Simulation summary

[HSE06+BSE] lithium indium fluoride LiInF4 (Cmmm), on the lattice of LiGaF4: binding energy of the lowest direct exciton = 1.479 eV, energy of the lowest bright exciton = 6.068 eV, refractive index at 589 nm with excitons = 1.575
[LAK] intermetallic Ti3Ru4Al (Pmmm): theoretical band gap = 0.00 eV
[r²SCAN+D3(BJ)-ATM] Al2As3In3Sb2 (R3m), -2% uniaxial strain along [1-100]: volume = 28.2 Å³ per atom
[hybrid DFT (HSE06)] Au4KNaRb2S2Se2 (Imm2): formation energy = -0.77 eV per atom
[MS1] bismuth scandium aluminum oxide Bi2ScAlO6 (R3): volume = 12.6 Å³ per atom
[optB86b-vdW] magnesium silver boride MgAg3B (P63/mmc), on the lattice of MgRh3B: density of states within about 0.2 eV of the Fermi level = 0.200 states/eV per atom
[HISS] alpha-PbO2-type GeO2 (Pbcn): theoretical band gap = 5.64 eV; vs measured: GeO2 (rutile, P42/mnm): band gap = 4.68 eV
[r²SCAN+rVV10] GeC2N2S2 (P-1) (remark: doubtful: two programs disagree under rVV10): lattice constant a = 4.602 Å
[HISS] gray As (R-3m), -3% uniaxial strain along [11-20], other dimensions held: theoretical band gap = 0.00 eV; vs measured: unstrained As (Cmce): band gap = 0.29 eV (quoted from a scanning tunnelling study)
[r²SCAN+D3(BJ)] Hg3S2Se2Zn (C2): volume = 25.4 Å³ per atom
[PET-OMAD-S (machine-learned potential)] strontium silver magnesium phosphide Sr3Ag2Mg2P4 (P-3m1), -2% biaxial strain in the (10-10) plane: volume = 22.0 Å³ per atom
[DFT-PBEsol] CaO (P63/mmc): elastic constant C33 = 308.3 GPa, elastic constant C44 = 45.36 GPa, Poisson's ratio (Hill average) = 0.256, longitudinal speed of sound in a polycrystal = 7.568 km/s, transverse speed of sound in a polycrystal = 4.333 km/s, elastic Debye temperature = 600.8 K; vs measured: CaO (Fm-3m): Poisson's ratio = 0.21 (300 K, isotropic average from elastic moduli); CaO (lime, Fm-3m): Debye temperature = 654 K (from elastic constants); CaO (rock salt, Fm-3m): longitudinal speed of sound = 8.15 km/s (polycrystal), transverse speed of sound = 4.93 km/s (polycrystal)
[MS-PBEl] barium calcium niobium oxide Ba2CaNbO6 (C2/m), -4.5% uniaxial strain along [100]: density of states within about 0.2 eV of the Fermi level = 0.917 states/eV per atom
[SevenNet-l3i5 (machine-learned potential)] Hf2V3Rh (R-3m): lowest optical phonon at the zone centre (negative if imaginary) = 49.20 cm⁻¹
[SOGGA] titanium vanadium carbide TiVC (P4/nmm): volume = 11.3 Å³ per atom
[DFT-PBEsol] Al3BSb4 (R3m): formation energy = 0.14 eV per atom
[LDA (VWN)] hexagonal GeMn3 (P63/mmc): density of states within about 0.2 eV of the Fermi level = 1.642 states/eV per atom, spin polarisation near the Fermi level = -18.64 %, largest spin moment on one atom = 2.273 μB; vs measured: ordered moment = 2.2 μB (hexagonal, breathing kagome, for Mn, 10 K, polarized neutron diffraction)
[DFT-PBEsol] TiPdGe (F-43m) (remark: without LO-TO splitting): highest zone-center phonon = 251 cm⁻¹
[hybrid DFT (HSE06)] copper titanium selenide Cu4TiSe4 (I-42m), on the lattice of Cu4TiS4: theoretical smallest direct gap = 2.445 eV; vs measured: unstrained Cu4TiSe4 (cubic, sulvanite-related 2x2x2 superstructure, F-43c): smallest direct gap = 1.31 eV (powder, diffuse reflectance)
[DFT (LDA)] Sc3Au2Rh (P4/mmm): density of states within about 0.2 eV of the Fermi level = 0.800 states/eV per atom
[DFT (r2SCAN)] Ag3FO4Te (P-43m): density = 6.268 g/cm³, mean distance to the nearest neighbour = 2.118 Å, lattice constant a = 5.211 Å, mean distance from the Te site to its 4 nearest neighbours = 1.833 Å
[DFT-PBEsol] MgPb3Se3Te (R3m): lowest optical phonon at the zone centre (negative if imaginary) = 31.81 cm⁻¹, mean electronic relative permittivity = 12.16, long-wavelength refractive index (mean over directions) = 3.488
[hybrid DFT (HSE06)] zirconium lead oxide ZrPbO4 (Cmmm): theoretical smallest direct gap = 2.425 eV
[DFT (r2SCAN)] barium calcium lead sulfide BaCa2Pb3S6 (C2/m): lowest optical phonon at the zone centre (negative if imaginary) = 38.85 cm⁻¹, mean electronic relative permittivity = 6.745, long-wavelength refractive index (mean over directions) = 2.597